First-principles data

1. Zr<sub>5</sub>CrSb<sub>2</sub> (I4/mcm), (100) surface: RPBE adsorption energy of whole N2 in RPBE -2.51 eV
2. YHgIn (P-62m), (20-21) surface: r2SCAN surface energy 0.96 J/m²
3. thortveitite-type scandium digermanate, (111) surface: r2SCAN surface energy 1.13 J/m²
4. Ca<sub>6</sub>Sn<sub>2</sub>O (Fm-3m): QSGW calculated band gap 0.90 eV
5. OsW<sub>23</sub>N<sub>48</sub> (C222): r2SCAN energy of formation -0.24 eV per atom
6. Mg<sub>2</sub>SnGeN<sub>4</sub> (Pmn2<sub>1</sub>): HSE06 calculated least direct gap 2.73 eV, calculated band gap with spin-orbit coupling 2.73 eV
7. Mg3Al9O15N (Pm): r2SCAN net moment 0.00 μB per atom
8. monoclinic VTe2 (C2/m): r2SCAN+rVV10 density 6.50 g/cm³, energy above competing phases 95 meV/atom, cohesive energy 3.74 eV/atom, states at Fermi level 0.52 per eV per atom
9. Ti<sub>4</sub>ZnBi<sub>2</sub> (I4/mcm), (100) surface: r2SCAN+rVV10 surface energy 1.43 J/m²
10. Li3GaSiO5 (Pna21): HSE06 calculated band gap 5.74 eV
11. Ti2ZnIn (P4/mmm): PBEsol density 6.89 g/cm³, energy above competing phases 2 meV/atom, states at Fermi level 1.00 per eV per atom
12. Sr2CoN2 (I4/mmm), (110) surface: RPBE adsorption energy of H by RPBE -0.82 eV
13. spinel Y<sub>2</sub>MgTe<sub>4</sub>: r2SCAN+rVV10 density 4.86 g/cm³, energy above competing phases 11 meV/atom, cohesive energy 4.40 eV/atom
14. GaGeO3 (P-31m): HSE06 (on a learned potential's structures, which DFT didn't relax again where its forces were small, with any size correction from that potential's own relaxations, and in HSE06's lattice) migration barrier for interstitial Cu along the easiest path, by HSE06 0.226 eV
15. Y<sub>16</sub>Mo<sub>15</sub>PoO<sub>48</sub> (P-1): r2SCAN+U bulk modulus 181 GPa
16. Mn<sub>3</sub>Co<sub>4</sub>Al (Im-3m): r2SCAN, from the Fermi surface mean plasma frequency 4.04 eV
17. La<sub>2</sub>C<sub>2</sub>F (C2/m): r2SCAN density 6.04 g/cm³, energy above competing phases 11 meV/atom, cohesive energy 6.24 eV/atom, states at Fermi level 0.34 per eV per atom
18. Co<sub>2</sub>Ni<sub>13</sub> (P-1), (2-10) surface: r2SCAN work function 4.92 eV
19. zinc tungsten oxide (P2/c): r2SCAN volume 11.0 Å³ per atom [measured: volume 11.03 Å³/atom (diffraction)]
20. HfMn<sub>3</sub> (P3m1): r2SCAN density 9.16 g/cm³, energy above competing phases 36 meV/atom, cohesive energy 4.12 eV/atom, states at Fermi level 0.57 per eV per atom
21. Sr4CaAu2O8 (I4/mmm): r2SCAN volume 14.6 Å³ per atom
22. Hf<sub>3</sub>Se<sub>5</sub> (P31m): r2SCAN+rVV10 volume 27.1 Å³ per atom
23. Gd2Rh2Pb (Cmmm): r2SCAN+rVV10 (remark: the magnetic order is undecided) net moment 0.00 μB per atom
24. In<sub>4</sub>SnSe<sub>4</sub> (Pa-3): r2SCAN energy of formation -0.61 eV per atom